Computed values

Formula, Space group, Case, experimental value, Functional, Remark, Result
Ba₂Ag₂AsSb, P6̄m2, -, -, PBEsol, -, volume 28.6 Å³ per atom
SrAgLiSi₂, I4̄m2, -, -, r²SCAN, -, formation energy -0.37 eV per atom
ThTlInF₆, P6̄, ε_biax = +3% in the (0001) plane, -, N12, -, mean electronic relative permittivity 3.154; long-wavelength refractive index (mean over directions) 1.776
ScSb₂Se₂S₂Br, C2/m, "uniaxial [010] strain of +2%, laterally clamped", -, DD-r2SCANH, -, computed smallest direct gap 2.049 eV
Ag2PtF6, R-3, +1.5% shear strain between [1-100] and [0001], -, LDA, doubtful: it relaxed to a cell whose proportions differ from the given one's by over 8%, energy relative to the unstrained cell 0.127 meV/atom; shear stress 0.218 GPa
Cu2AlInSeSTe2, P1, -, -, PET-MAD-S 1.6+D3(BJ) (machine-learned potential), -, bulk modulus 60 GPa
Ca₂Zn₄S₅Se, P3m1, -, -, MACE-MPA-0 (machine-learned potential), without LO-TO splitting, highest zone-center phonon frequency 347 cm⁻¹
Heusler MnFe₂Si, -, -, -, r2SCAN+SOC, -, "density of states within about 0.2 eV of the Fermi level 0.903 states/eV per atom; largest spin moment on one atom 2.859 μB; largest orbital moment on one atom, in size 0.020 μB"
Hf2Ge, I4/mcm, +4.5% uniaxial strain along [100], -, PBEsol, -, "Drude plasma energy (mean over directions) 3.584 eV; resistivity times mean free path, ρλ (mean over directions) 19.09 10⁻¹⁶ Ω m²; energy relative to the unstrained cell 24.44 meV/atom; uniaxial stress, positive in tension 9.032 GPa"
TaNb2Te6H3, Cm, -, -, r2SCAN+D3(BJ), -, formation energy -0.53 eV per atom
ordered Cd₀.₄Zn₀.₆O, Cm, -, -, PBEsol, without LO-TO splitting, highest zone-center phonon frequency 533 cm⁻¹
Ba2PtO4, Pbam, -, -, r²SCAN, -, lowest optical phonon at the zone centre (negative if imaginary) 52.13 cm⁻¹
Heusler Co₂FeSi, -, -3.6% [001] uniaxial strain, "unstrained Co2FeSi (L2_1 full Heusler, Fm-3m): ordered moment 2.6 μB (for Fe, 300 K, XMCD at L2)", HSE06, -, "density of states within about 0.2 eV of the Fermi level 0.114 states/eV per atom; spin polarisation near the Fermi level 100 %; largest spin moment on one atom 3.302 μB; energy relative to the unstrained cell 12.13 meV/atom; uniaxial stress, positive in tension -9.234 GPa"
CsZnTlCl4, I4mm, -, -, LDA, -, formation energy -1.64 eV per atom
Ba₂LaVO₆, Fm3̄m, -, -, mBJ, -, computed smallest direct gap 2.511 eV
AgZn2GaSe4, I-42m, -, -, r²SCAN, -, formation energy -0.69 eV per atom
RhAsS, Pmn2₁, -, -, PBEsol, -, volume 16.4 Å³ per atom
CaAu₂Sn₂, I4/mmm, -, -, r2SCAN+rVV10, -, volume 24.3 Å³ per atom
TiPd₂Zn, I4/mmm, -, -, HSE06, -, formation energy -0.74 eV per atom
Pd₇Co, Fm3̄m, -, -, MACE-MPA-0 (machine-learned potential), -, lowest optical phonon at the zone centre (negative if imaginary) 57.58 cm⁻¹
Pt₂NiSi₆, P3̄m1, -, -, rSCAN, -, formation energy -0.35 eV per atom
Cu3In4, Cmmm, -, -, r²SCAN, -, volume 18.6 Å³ per atom
ZrSHCl, R3m, -2.4% [11̄00] uniaxial strain, -, r2SCAN+D3(BJ), -, lowest optical phonon at the zone centre (negative if imaginary) 185.0 cm⁻¹
Ag₃PS₄, Pmn2₁, -, "optical gap 2.43 eV (at room temperature, by diffuse reflectance)", GW (G0W0 from r2SCAN), -, computed band gap 2.16 eV